PdS2Cl6 (P-1, #2) (at p = 2 GPa) was studied in HSE06+D3, where its calculated E_gap equals 2.9 eV.
Within HSE06, IrLaGe (P4/nmm, #129) (remark: doubtful) is found to have a calculated E_gap of 0.2 eV. Experimentally, IrLaGe (tI12 (LaPtSi), I41md) has a band gap of 0 eV (a metal, no gap).
beta-Ga2O3 (C2/m, #12) was studied in HSE06, where its calculated E_gap equals 4.2 eV. Experimentally, it has a band gap of 4.8 eV (approximate).
hexagonal Pd2Ge (shear strain of +1.8% between the [0001] and [11-20] directions) was studied in PBEsol, where its calculated E_gap equals 0.0 eV.
Within HSE06, In4BAs4Sb (R3m, #160) (at p = 3 GPa) is found to have a calculated E_gap of 0.0 eV.
ScFrSe2 (R-3m, #166) (fixed FrLuSe2 cell) was studied in r2SCAN, where its calculated E_gap equals 1.8 eV.
Within HSE12, SnSrSe2 (R-3m, #166) is found to have a calculated E_gap of 1.8 eV.
NbB2 (Pmmn) (on the lattice of WB2) was studied in HSE06, where its calculated E_gap equals 0.0 eV. Measurements on unstrained NbB2 (phase not stated) find a band gap of 0 eV (metallic, no gap).
BaIBr (Pnma, #62) was studied in DD-r2SCANH, where its calculated E_gap equals 5.6 eV. When it is measured, the optical gap is 5.35 eV (exciton peak in VUV luminescence excitation spectrum).
Within LDA, AlYCd (P6_3/mmc, #194) is found to have a calculated E_gap of 0.0 eV.
Within HSE06, Ti4BN3 (Pm-3m, #221) (fixed Hf4BN3 cell) is found to have a calculated E_gap of 0.0 eV.
Within OFR2, AuHfSc2 (P4/mmm, #123) (fixed Sc2HfCu cell) is found to have a calculated E_gap of 0.0 eV.
Sn2Zn2Mg4CaSr (Amm2, #38) was studied in r2SCAN+D3(BJ), where its calculated E_gap equals 0.0 eV.
Within HSE06, K5H4I (Immm, #71) is found to have a calculated E_gap of 4.5 eV.
Within rev-vdW-DF2, Au2Y3Si (P4/mmm, #123) is found to have a calculated E_gap of 0.0 eV.
Within revTPSS, Be2Cd2S3Se (Amm2, #38) (at p = 10 GPa) is found to have a calculated E_gap of 1.8 eV.